First-principles data

DFT (PBE) gives Li<sub>3</sub>BiO<sub>4</sub> (Pmn2<sub>1</sub>) a density of 4.928 g/cm^3, an average nearest-neighbor distance of 1.987 Å, a lattice constant a of 6.622 Å, a lattice constant b of 5.720 Å, a unit cell dimension c of 5.227 Å and a mean distance between the bismuth site and the 4 closest atoms of 2.031 Å. DFT-LDA gives HfZrSe<sub>4</sub> (P-4m2) a density of 7.184 g/cm^3, an average nearest-neighbor distance of 2.641 Å, a lattice constant a of 4.539 Å, a unit cell dimension c of 6.570 Å and a mean distance between the Se site and its first-shell neighbors of 3.011 Å. DFT-LDA predicts that InAl<sub>3</sub>Sb<sub>4</sub> (P-4m2) has a density of 4.736 g/cm^3, an average nearest-neighbor distance of 2.674 Å, a lattice constant a of 4.396 Å, a unit cell dimension c of 12.39 Å and a mean distance between the indium site and the 4 closest atoms of 2.770 Å. rev-vdW-DF2 predicts that SiGe<sub>2</sub>C (P3m1) has a density of 4.591 g/cm^3, an average nearest-neighbor distance of 2.061 Å, a lattice constant a of 3.106 Å, a unit cell dimension c of 8.023 Å and a mean distance between the Si site and its first-shell neighbors of 1.852 Å. DFT (PBEsol) predicts that C3Si7 (Imm2) has a density of 2.868 g/cm^3, an average nearest-neighbor distance of 1.999 Å, a lattice constant a of 3.210 Å, a lattice constant b of 17.04 Å, a unit cell dimension c of 4.925 Å and a mean distance between the carbon site and the 4 closest atoms of 1.937 Å. DFT (PBEsol) predicts that SrScCuS<sub>3</sub> (Cmcm) has a density of 4.177 g/cm^3, an average nearest-neighbor distance of 2.443 Å, a lattice constant a of 3.787 Å, a lattice constant b of 12.76 Å, a unit cell dimension c of 9.622 Å and a mean distance between the scandium site and the 6 closest atoms of 2.598 Å. Measurements on SrScCuS3 (Cmcm) find a = 3.832, b = 12.85, c = 9.715 Å (KZrCuS3 type, orthorhombic, single crystal, Cmcm setting, single-crystal XRD, on the paper's own axes). DFT (PBEsol) predicts that SnZr<sub>2</sub>CGe<sub>2</sub> (I-4m2) has a density of 5.458 g/cm^3, an average nearest-neighbor distance of 2.395 Å, a lattice constant a of 3.973 Å, a unit cell dimension c of 17.68 Å and a mean distance between the zirconium site and the 2 closest atoms of 2.178 Å. DFT (PBEsol) gives Ag2S (Pn-3m) a density of 5.447 g/cm^3, an average nearest-neighbor distance of 2.306 Å, a lattice constant a of 5.326 Å and a mean distance between the silver site and the 2 closest atoms of 2.306 Å. In the lab, Ag2S (argentite) shows a density of 7.04 g/cm³ (given as specific gravity, natural mineral). DFT-LDA gives InAl<sub>2</sub>Sb<sub>3</sub> (P3m1) a density of 4.868 g/cm^3, an average nearest-neighbor distance of 2.673 Å, a lattice constant a of 4.412 Å, a unit cell dimension c of 10.80 Å and a mean distance between the antimony site and the 4 closest atoms of 2.703 Å. rev-vdW-DF2 gives CdMgS2 (P-6m2) a density of 3.132 g/cm^3, an average nearest-neighbor distance of 2.447 Å, a lattice constant a of 4.198 Å, a unit cell dimension c of 13.96 Å and a mean distance between the S site and its first-shell neighbors of 2.490 Å. DFT (PBEsol) predicts that Sn<sub>3</sub>SiC<sub>4</sub> (P-43m) (+0.75% (001) biaxial strain) has a density of 6.211 g/cm^3, an average nearest-neighbor distance of 2.024 Å, a min. Si–1NN distance of 1.933 Å, a maximum first-shell Si–neighbour separation r<sub>max</sub> of 1.933 Å and a strain perpendicular to the (001) plane of -0.677 %. DFT (PBE) gives Na<sub>2</sub>NbSbO<sub>6</sub> (R-3) (R-3 ordering, 0% unlike pairs) a density of 4.412 g/cm^3, an average nearest-neighbor distance of 2.039 Å, a lattice constant a of 5.383 Å and a unit cell dimension c of 32.10 Å. DFT (PBEsol) gives CdZn<sub>2</sub>Sn (F-43m) a density of 7.582 g/cm^3, an average nearest-neighbor distance of 2.953 Å, a lattice constant a of 6.819 Å and a mean distance between the cadmium site and the 8 closest atoms of 2.953 Å. DFT (PBEsol) gives Sr<sub>2</sub>RuBiO<sub>6</sub> (Fm-3m) (remark: not the ground state) a density of 6.631 g/cm^3, an average nearest-neighbor distance of 2.170 Å and a lattice constant a of 8.350 Å. DFT (PBEsol) predicts that Cs<sub>2</sub>CdPbBr<sub>6</sub> (Fm-3m) (-2% (001) biaxial strain) has a density of 4.998 g/cm^3, an average nearest-neighbor distance of 2.969 Å, a min. Br–1NN distance of 2.677 Å, a maximum first-shell Br–neighbour separation r<sub>max</sub> of 2.948 Å and a strain perpendicular to the (001) plane of 1.117 %. DFT (PBE) predicts that Ga<sub>7</sub>P<sub>4</sub>As<sub>3</sub> (R3m) has a density of 4.502 g/cm^3, an average nearest-neighbor distance of 2.405 Å, a lattice constant a of 3.965 Å, a unit cell dimension c of 68.01 Å and a mean distance between the gallium site and the 4 closest atoms of 2.429 Å. DFT (PBEsol) gives TiVGe<sub>2</sub>Si<sub>2</sub> (C2) a density of 5.949 g/cm^3, an average nearest-neighbor distance of 2.529 Å, a lattice constant a of 4.768 Å, a lattice constant b of 8.244 Å, a unit cell dimension c of 4.882 Å and an interaxial angle β in the conventional cell of 119.1 degrees. DFT (PBE) gives Nb<sub>4</sub>CrN<sub>5</sub> (C2/m) a density of 7.830 g/cm^3, an average nearest-neighbor distance of 2.134 Å, a lattice constant a of 10.26 Å, a lattice constant b of 3.090 Å, a unit cell dimension c of 7.601 Å and an interaxial angle β in the conventional cell of 119.6 degrees. DFT (PBEsol) predicts that NaAuSe (P4/nmm) has a density of 7.250 g/cm^3, an average nearest-neighbor distance of 2.789 Å, a lattice constant a of 4.653 Å, a unit cell dimension c of 6.326 Å and a mean distance between the gold site and the 4 closest atoms of 2.736 Å. DFT (PBEsol) predicts that PbSnO<sub>3</sub> (Amm2) has a density of 8.994 g/cm^3, an average nearest-neighbor distance of 2.104 Å, a lattice constant a of 4.078 Å, a lattice constant b of 5.794 Å, a unit cell dimension c of 5.845 Å and a mean distance between the tin site and the 6 closest atoms of 2.062 Å. In experiments on PbSnO3 (phase not stated), the density is 8.1 g/cm³. DFT (PBEsol) predicts that SbGaB<sub>2</sub>N<sub>4</sub> (Amm2) has a density of 5.712 g/cm^3, an average nearest-neighbor distance of 1.696 Å, a lattice constant a of 2.808 Å, a lattice constant b of 5.984 Å, a unit cell dimension c of 9.311 Å and a mean distance between the antimony site and the 4 closest atoms of 2.196 Å. DFT (PBEsol) gives LiCrS<sub>2</sub> (P-3m1) (remark: not the ground state) a density of 3.358 g/cm^3, an average nearest-neighbor distance of 2.434 Å, a lattice constant a of 3.454 Å, a unit cell dimension c of 5.889 Å and a mean distance between the lithium site and the 6 closest atoms of 2.579 Å. Experimentally, it has a density of 3.26 g/cm³ (ordered NiAs type, X-ray density, X-ray diffraction) and a = 3.456, c = 6.02 Å (filled CdI2 type). DFT-LDA predicts that InBN<sub>2</sub> (P3m1) has a density of 6.288 g/cm^3, an average nearest-neighbor distance of 1.691 Å, a lattice constant a of 3.013 Å, a unit cell dimension c of 5.160 Å and a mean distance between the boron site and the 4 closest atoms of 1.725 Å. r2SCAN meta-GGA gives B<sub>4</sub>N<sub>3</sub>P (P-43m) a density of 3.290 g/cm^3, an average nearest-neighbor distance of 1.665 Å, a lattice constant a of 3.886 Å and a mean distance between the boron site and the 4 closest atoms of 1.686 Å.